First-principles data

Calculations on Cs2CuBiF6 [Fm-3m] with LDA yield a volume of 17.0 Å³/atom.
Calculations on SrTiO2 [R3m] with vdW-DF-C09 (remark: doubtful) yield a volume of 16.1 Å³/atom.
Calculations on tetragonal WTiN2 [P4/mmm, tetragonal] with SevenNet-l3i5 (machine-learned potential) yield a volume of 10.0 Å³/atom.
Calculations on orthorhombic Sn2SrBaSe6 [Imm2, orthorhombic] with r2SCAN yield a volume of 29.1 Å³/atom.
With PET-OMat-S (machine-learned potential), we obtain for monoclinic Al3InSc4N8 [C2/m, monoclinic] (-0.5% [100] uniaxial strain) a volume of 10.6 Å³/atom.
Calculations on orthorhombic TiLaSi2 [Pmn21, orthorhombic] (+0.5% biaxial strain parallel to (001)) with PBEsol yield a volume of 19.7 Å³/atom.
Calculations on orthorhombic AlSc2N3 [Immm, orthorhombic] with LDA yield a volume of 10.1 Å³/atom.
Calculations on HfTiO4 [P4/nbm] (started as Pban) with MACE-MPA-0+D3(BJ) (machine-learned potential) yield a volume of 10.4 Å³/atom.
Calculations on CuGaBr4 [C2/m] (+0.5% uniaxial strain along [010]) with PBE+D3(BJ) (remark: doubtful) yield a volume of 24.7 Å³/atom.
Calculations on tetragonal LiPrOS [P4/nmm, tetragonal] with CHGNet 0.3.0 (machine-learned potential) yield a volume of 17.3 Å³/atom.
Calculations on K3LaCl6 [Fm-3m] with PBEsol yield a volume of 36.2 Å³/atom.
With PBEsol, we obtain for AlSb [F-43m] (remark: doubtful) a volume of 29.1 Å³/atom. Experiment gives it a volume of 28.86 Å³/atom (diffraction).